We ran DFT (LDA) on CaSn2Br6 [R-3m] and found that its heat of formation is -1.6 eV/atom.

We ran DFT (r2SCAN) on tetragonal Mg₅PdAl [#123] (keeping the Mg₅PdIn lattice) and found that its electronic DOS in a window of about ±0.2 eV centered on the Fermi energy is 0.325 states/eV per atom.

When tetragonal TiAgAl₆ [#123] (keeping the TiCuAl₆ lattice) is calculated with DFT (r2SCAN), the avg. NN distance rNN is 2.758 Å and the average Ag-site bond length (12 nearest neighbors) is 2.790 Å.

We ran PET-MAD-S 1.6 (machine-learned potential) on tetragonal Ca₂LaInN [#123] and found that its arithmetic mean of the Voigt and Reuss shear moduli is 38.77 GPa, its E_VRH is 95.67 GPa, its elastic stiffness c11 is 95.18 GPa, its elastic stiffness c12 is 35.77 GPa, its elastic stiffness c13 is 39.02 GPa and its elastic stiffness c33 is 126.2 GPa.

When hexagonal NiSn [#194] is calculated with HSEsol, the volume per atom is 16 Å3/atom. Measurements on it find a volume of 18.18 Å³/atom (diffraction).

We ran hybrid DFT (HSE06) on hexagonal Hf₂Nb₂Al₃ [#191] and found that its volume per atom is 18 Å3/atom.

We ran DFT (PBEsol) on monoclinic SrTiO₃ [#11] (under uniaxial strain of +3% in the [001] direction, other dimensions fixed) (remark: without LO-TO splitting) and found that its maximum zone-center phonon frequency (no LO-TO splitting) is 827 cm^-1. Measurements on unstrained SrTiO3 (cubic perovskite, Pm-3m) find a highest zone-centre phonon of 546 cm⁻¹ (earlier experimental reports).

We ran DFT (r2SCAN) on trigonal AgScMnCl₆ [#149] (keeping the KScMnCl₆ lattice) and found that its highest spin magnetic moment among all atomic sites is 4.601 μ_B.

When orthorhombic Cs₂P₂SO₅ [#44] (-1% biaxial strain parallel to (001)) is calculated with DFT (LDA), the theoretical VBM–CBM gap is 3.9 eV.

We ran DFT (LDA) on rhombohedral Ba₂BiI [#166] and found that its directional harmonic mean hole mass ⟨1/mh*⟩⁻¹ is 0.394 m_e.

When antifluorite K₂Te is calculated with SCAN, the theoretical VBM–CBM gap is 2.6 eV.

We ran HSE06+D3(BJ) on triclinic C₄F₁₂P₂ [#2] (at p = 1 GPa) and found that its lowest ω_opt(Γ) (< 0 if imaginary) is 22.61 cm^-1.

We ran hybrid DFT (HSE06) on hexagonal Sc₄InB₂S [#187] and found that its electronic DOS in a window of about ±0.2 eV centered on the Fermi energy is 0.455 states/eV per atom.

When tetragonal SbAsO₄ [#88] is calculated with DFT (PBEsol), the theoretical VBM–CBM gap is 2.1 eV.

We ran DFT (LDA) on orthorhombic TiSi₄C₅ [#44] and found that its me* is 0.40 m_e.

We ran MACE-MPA-0 (machine-learned potential) on monoclinic PbSnSSe [#10] (-0.8% biaxial strain parallel to (010)) and found that its strain energy Es is 0.902 meV per atom and its average in-plane stress (σxx + σyy)/2 (tensile > 0) is -0.657 GPa.